| Crystal | Symmetry | System | Method | Result | experimental value |
|---|---|---|---|---|---|
| NaSn2(PO4)3 | R-3 | - | r²SCAN | calculated minimum direct band gap 4.65 eV | - |
| Co3B | Pnma | (001) surface | r²SCAN | surface energy σ 2.6 J/m^2 | - |
| Sr5(AsO4)3Cl | P63/m | - | HSE | calculated bandgap energy 6.0 eV | - |
| LaCo2B2C | I4/mmm | (001) surface | r²SCAN+rVV10 | work function Φ 1.9 eV | - |
| wurtzite beryllium sulfide | - | - | r²SCAN+rVV10 | incompressibility 99 GPa | BeS (F-43m): bulk modulus 105 GPa |
| IrIn3 | No. 63 | - | r²SCAN | mass per unit volume 10.65 g cm⁻³; decomposition energy (negative if stable) 26 meV/atom; cohesive energy per atom 3.82 eV atom⁻¹; total DOS at the Fermi energy 0.35 per eV per atom | - |
| β-InSe | P63/mmc | - | r²SCAN | incompressibility 19 GPa | InSe (3-layer polytype, R3m): bulk modulus 24 GPa (single crystal, single-crystal X-ray diffraction under pressure) |
| thallium nickelate (TlNiO3) | No. 62 | (121) surface plane | r²SCAN | surface energy σ 1.0 J/m^2 | - |